DFT results

Hg5H2ClF2 (C2/m); r2SCAN+rVV10, for the best-conducting or the mean polarisation; lowest plasmon energy ħω_p (highest-conductivity or averaged polarization) 5.03 eV
Sc3Ni2As3 (Imm2); HSE06; theoretical energy band gap 0.00 eV
ZrSCl (Pmmn); r2SCAN; transparency bandwidth above the lowest plasmon energy 0.43 eV; hyperbolic window width ΔE 1.99 eV; metric chroma (C*) 27; L* 66; CIE a* 1; color coordinate b* 27
Mg2TiO4 (Pnma, orthorhombic); r2SCAN; r2SCAN electronic dielectric constant 3.38
CaAuIn (F-43m, cubic); PBE; V/N 27.4 Å^3/atom; vs measured: CaAuIn (Pnma): volume = 23.72 Å³/atom (diffraction)
Cs2RbAgTe2 (Cmcm, orthorhombic); HSE06; theoretical minimum direct band gap 1.82 eV
LiCaBi (Pnma, orthorhombic); r2SCAN, of the electrons alone; optical anisotropy Δn 0.063; optical refractive index 3.244
Pb2SnF6 (Aem2, orthorhombic); HSE06; theoretical minimum direct band gap 4.43 eV; theoretical E_gap with SO coupling 4.16 eV
MgInP3O9 (P-6c2, hexagonal), gap: HSE06, wavelength: 589, thickness: 500; r2SCAN with independent particles and HSE06's gap, at long wavelengths; index of refraction n(λ → ∞) at the independent-particle level 1.70; static birefringence Δn (IPA) 0.049
tetragonal TiIr; PBEsol; magnetic moment 0.00 μ_B/atom
MgGe3Te4 (R3m, rhombohedral); r2SCAN+rVV10; hole effective mass in the heaviest direction 0.19 m₀; energy separation between the highest and second-highest valence bands at the VBM k-point 0.00 eV; smallest vertical gap to the next band up among states near the conduction band edge 0.00 eV; minimum VB1–VB2 splitting over states near the VBM 0.00 eV; mean effective mass m* of the heavier charge carrier 0.18 m₀
SiO2 (P2_1, monoclinic); r2SCAN+rVV10; magnetic moment 0.00 μ_B/atom
TaRuP (Pnma, orthorhombic); r2SCAN; density ρ 12.42 g/cm3; energy above the convex hull of competing phases -58 meV atom⁻¹; cohesion energy 6.72 eV/atom; DOS at EF 0.20 per eV per atom
AuTl2Br (I4/mcm, tetragonal); r2SCAN+rVV10; V/N 27.5 Å^3/atom
BaTi4S8 (R-3m, rhombohedral); r2SCAN; E_f -1.74 eV/atom
Mo3Pt (P2_1/m, monoclinic); r2SCAN; E_f -0.13 eV/atom
NaSnCl3 (Pnma, orthorhombic); r2SCAN+rVV10; low-frequency dielectric constant 12.8
Zn2SiS4 (I-4, tetragonal); HSE06; theoretical energy band gap 3.80 eV
NbSCl (R3m, rhombohedral); PBE+D3; magnetic moment 0.00 μ_B/atom
Rb6ZnS4 (P6_3mc, hexagonal); r2SCAN+rVV10, at 0 K, by one route; Psp 2.7 μC/cm²
NiRhH2 (R-3m, rhombohedral); PBEsol; lowest Γ-point optical vibrational wavenumber 124 cm⁻¹; highest zone-centre vibrational wavenumber excluding the longitudinal-optical (LO) shift 890 cm⁻¹; ν(H) for oscillation in unison with its own images 589 cm⁻¹
BiSeBr (Pnma, orthorhombic); r2SCAN+D4 (remark: without LO-TO splitting); highest phonon wavenumber at q = 0 (without LO–TO splitting) 192 cm⁻¹; vs measured: BiSeBr (Pnma): highest zone-centre phonon = 180 cm⁻¹ (film, Raman)
Ba2CuTeO6 (I4/mmm, tetragonal); r2SCAN; magnetic moment 0.00 μ_B/atom
CaSc2 (I4/mmm); r2SCAN; density ρ 2.40 g/cm3; cohesion energy 3.22 eV/atom; DOS at EF 0.879 per eV per atom